DFT results

According to r2SCAN, HfZr2GeO8 (space group No. 38) (pressurized to 3 GPa) has a V/N of 10.8 A^3/atom.
According to PBE, Nb2MnSi6 (space group C222) has a net magnetization of 0.10 μB/atom.
According to PBE+D3(BJ), WNb3Se7Te (space group No. 156) (biaxial ε∥ = -1.5%, (0001) plane) (remark: doubtful) has an average DOS within approximately ±0.4 eV of the Fermi level of 0.603 states/eV per atom.
When unstrained WSe2 (P63/mmc) is measured, the smallest direct gap is 1.62 eV (spectroscopic ellipsometry). At the PBE0@PBE level, 2H-WSe2 (space group No. 194) (biaxial ε∥ = -1.2%, (0001) plane) shows a calculated minimum direct band gap of 3.035 eV.
At the PBE level, a two-dimensional structure of BiScSe2Te shows an E_vac − E_CBM of 5.05 eV.
According to rigid-ion Morse (force field), SnSi3O8 (space group No. 12) (biaxial ε∥ = -0.5%, (100) plane) has a strain-induced change in total energy of 0.749 meV atom⁻¹ and a half-trace of the in-plane stress tensor (compression negative) of -2.611 GPa.
According to LDA, TiTaAl2 (space group No. 10) has a ΔHf of -0.13 eV atom⁻¹.
At the PET-MAD-S 1.6 (machine-learned potential) level, LaAgAl3 (space group No. 107) shows a V/N of 20.9 A^3/atom.
At the LDA level, Re4Se5Te3 (space group No. 156) shows a net magnetization of 0.00 μB/atom.
According to PBEsol, Ti2Nb2VN5 (space group No. 107) (biaxial ε∥ = -2%, (100) plane) (remark: doubtful) has a strain-induced change in total energy of 13.49 meV atom⁻¹.
According to MACE-MPA-0 (machine-learned potential), Sn7Ge (space group No. 8) (remark: without LO-TO splitting) has a highest phonon wavenumber at q = 0 (without LO–TO splitting) of 182 1/cm.
Experiment gives Re3B (Cmcm) at ambient pressure a volume of 12.21 Å³/atom (diffraction). According to PBEsol, Re3B (space group No. 63) (pressurized to 10 GPa) has a V/N of 11.9 A^3/atom.
According to r2SCAN, half-Heusler TaFeSb has an elastic stiffness c44 of 82.67 GPa, a ν_VRH of 0.279, a longitudinal wave speed cL in a polycrystal of 5.277 km s⁻¹, a S-wave velocity of the polycrystalline material of 2.921 km s⁻¹ and a Debye temperature (elastic) of 374.9 K.
According to rVV10, ZnSiN2 (space group P-6m2) has an elastic stiffness c13 of -2.39 GPa, an elastic stiffness c33 of 97.78 GPa, an elastic stiffness c44 of 7.62 GPa and a ν_VRH of 0.424.
According to PBEsol, SiGe (space group No. 8) has a V/N of 21.4 A^3/atom.
At the PET-OMat-S (machine-learned potential) level, HfNbMo2C2 (space group No. 156) shows a shear modulus (VRH average) of 89.48 GPa, a Young's modulus (Voigt–Reuss–Hill average) of 235.5 GPa, an elastic stiffness c11 of 381.7 GPa, an elastic stiffness c12 of 118.6 GPa, an elastic stiffness c13 of 137.7 GPa and an elastic stiffness c33 of 365.4 GPa.
According to SevenNet-l3i5 (machine-learned potential), In4P2AsSb (space group No. 25) has a ΔHf of -0.20 eV atom⁻¹.
According to PBE, Zr4CN3 (space group Pm-3m) has an average DOS within approximately ±0.2 eV of the Fermi level of 0.291 states/eV per atom.
At the PBE level, Be2TaScGe2 (space group P-3m1) (at 4 GPa) shows a V/N of 14.2 A^3/atom.
According to r2SCAN, W3Hf2Si10 (space group No. 12) has a mass per unit volume of 9.144 g cm⁻³, a nearest-neighbor distance averaged over all atoms of 2.617 Å, a unit-cell edge length a of 20.24 Å, a lattice parameter b of 4.617 Å, a lattice parameter c of 4.649 Å and a conventional unit-cell parameter β of 96.18 deg.
According to PBE, Pb8Cd2S5Te5 (space group No. 8) (uniaxial [100] strain of +2%) has a d_max from Cd to its first coordination shell of 2.930 Å and a mean transverse normal strain of -0.305 %.
Experiment gives Cd2As2O7 (C2/m) a volume of 13.55 Å³/atom (293 K, diffraction). According to PBE, thortveitite-type Cd2As2O7 (space group C2/m) has a V/N of 14.5 A^3/atom.
According to PET-OMAD-S (machine-learned potential), K3BiNb2O9 (space group No. 99) (under biaxial strain of +3.6% in the (001) plane, other dimensions fixed) has a strain-induced change in total energy of 36.52 meV atom⁻¹ and a half-trace of the in-plane stress tensor (compression negative) of 11.10 GPa.
According to rev-vdW-DF2, Ge4SSe3 (space group No. 6) (biaxial ε∥ = -1%, (001) plane) (remark: doubtful) has a direction-averaged hole mass mh (harmonic mean) of 0.569 m_e.
At the rSCAN level, Hf3NbN4 (space group No. 166) (biaxial ε∥ = -3%, (0001) plane) (remark: doubtful) shows an average DOS within approximately ±0.2 eV of the Fermi level of 0.344 states/eV per atom.
According to LDA, FeMn2CSn (space group No. 123) (remark: doubtful: it includes the strain energy of another functional's geometry) has a ΔHf of -0.06 eV atom⁻¹.
At the PBEsol level, Mg2SSe (space group No. 123) (remark: without LO-TO splitting) shows a highest phonon wavenumber at q = 0 (without LO–TO splitting) of 265 1/cm.
Experimentally, SiO2 (amorphous) has an electron mass of 0.5 m_e (film, tunnelling effective mass, thermally grown thin oxide, Fowler-Nordheim tunnelling). According to PBEsol, orthorhombic tridymite (SiO2) (space group C2221) (+4.5% uniaxial strain along [010], other dimensions held) has an effective mass of electrons of 0.56 m_e.
At the PBE+U level, CaVFeO4 (space group No. 62) shows a ΔHf of -2.51 eV atom⁻¹.
According to RPBE, a two-dimensional structure of GeTe (+1.5% equibiaxial in-plane strain) has an E_vac − E_CBM of 3.40 eV.
At the PBEsol level, GaAlN2 (space group No. 26) shows a ΔHf of -1.07 eV atom⁻¹.
At the r2SCAN level, NiSi (space group No. 59) (uniaxial [001] strain of -1.5%) shows a d_max from Si to its first coordination shell of 2.639 Å and a mean transverse normal strain of 0.473 %.